formula; space group; functional; equilibrium volume V0 from auxiliary-field QMC [Å3/atom]; bulk modulus from auxiliary-field quantum Monte Carlo [GPa]; experiment
cubic Rb3OBr; Pm-3m; AFQMC on the volume (with the RPA's size correction and r²SCAN+rVV10's curve); 32.46; 19; -
rhombohedral Tl3AlF6; R-3; AFQMC on the volume (with the RPA's size correction and r²SCAN+rVV10's curve); 17.42; 37; -
tetragonal BaSrZr2O6; I-42m; AFQMC on the volume (with the RPA's size correction and r²SCAN's curve); 14.28; 160; -
CaIrO3-type NaMgF3; -; AFQMC on the volume (with the RPA's size correction and r²SCAN's curve); 10.96; 67; "bulk modulus 54 GPa (powder, high-pressure XRD equation of state extrapolated to zero pressure); NaMgF3 (Pnma): volume 11.15 Å³/atom (50 K, diffraction)"
chalcopyrite NaPN2; I-42d; AFQMC on the volume (with the RPA's size correction and r²SCAN's curve); 10.73; 145; volume 10.78 Å³/atom (diffraction)
Ca2AlSbO6; P21/c; AFQMC on the volume (with the RPA's size correction and r²SCAN's curve); 11.03; 181; -
cubic LiF; Fm-3m; AFQMC on the volume (with the RPA's size correction and r²SCAN+rVV10's curve); 8.02; 77; volume 8.17 Å³/atom (diffraction), bulk modulus 66.51 GPa (NaCl structure, ultrasonic)
rhombohedral KTlO2; R-3m; AFQMC on the volume (with the RPA's size correction and r²SCAN+rVV10's curve); 15.55; 90; -